DFT results

[DFT (PBEsol)] B4P3As in Amm2 (remark: without LO-TO splitting): top optical phonon = 790 cm⁻¹
[PET-OMat-S (machine-learned potential)] orthorhombic GePdSi in Pnma, No. 62 (remark: without LO-TO splitting): top optical phonon = 344 cm⁻¹
[PET-OMAD-S (machine-learned potential)] monoclinic Ge2Te7Y2 in C2/m, No. 12 (remark: without LO-TO splitting): top optical phonon = 223 cm⁻¹
[MEAM (force field)] monoclinic Fe3Mn in P2/m, No. 10 (remark: without LO-TO splitting): top optical phonon = 272 cm⁻¹
[DFT (PBEsol)] tetragonal PbTa2 in I4/mmm, No. 139 (remark: without LO-TO splitting): top optical phonon = 162 cm⁻¹
[SevenNet-l3i5 (machine-learned potential)] ScFe2CoC in P4/mmm (remark: without LO-TO splitting): top optical phonon = 498 cm⁻¹
[HSEsol] half-Heusler GeNiTi (remark: without LO-TO splitting): top optical phonon = 299 cm⁻¹
[DFT (PBEsol)] cubic AuHfMnRh in F-43m, No. 216 (remark: without LO-TO splitting): top optical phonon = 180 cm⁻¹
[PET-MAD-S 1.6 (machine-learned potential)] W3Ta7 in C2/m (remark: without LO-TO splitting): top optical phonon = 162 cm⁻¹
[DFT (PBEsol)] tetragonal bismuth niobate (BiNbO4) in I4_1/a, No. 88 (remark: without LO-TO splitting): top optical phonon = 771 cm⁻¹ [lab value: BiNbO4 (Pnna): highest zone-centre phonon = 894 cm⁻¹ (powder, Raman scattering at room temperature)]
[PET-MAD-S 1.6 (machine-learned potential)] cubic As4Si3 in P-43m, No. 215, ε_[111] = -3%, uniaxial (remark: without LO-TO splitting): top optical phonon = 443 cm⁻¹
[SevenNet-0 (machine-learned potential)] tetragonal CSe4Y5 in I4/m, No. 87 (remark: without LO-TO splitting): top optical phonon = 381 cm⁻¹
[PET-OMat-S (machine-learned potential)] rhombohedral CuSc2V3 in R-3m, No. 166 (remark: without LO-TO splitting): top optical phonon = 247 cm⁻¹
[PET-OMat-S (machine-learned potential)] tetragonal AgAlRhTi in I-4m2, No. 119 (remark: without LO-TO splitting): top optical phonon = 309 cm⁻¹
[MACE-MPA-0 (machine-learned potential)] monoclinic Al4Ni7Y in Pm, No. 6 (remark: without LO-TO splitting): top optical phonon = 357 cm⁻¹
[DFT (PBEsol)] monoclinic Rb2Sn3Te5 in C2/m, No. 12 (remark: without LO-TO splitting): top optical phonon = 158 cm⁻¹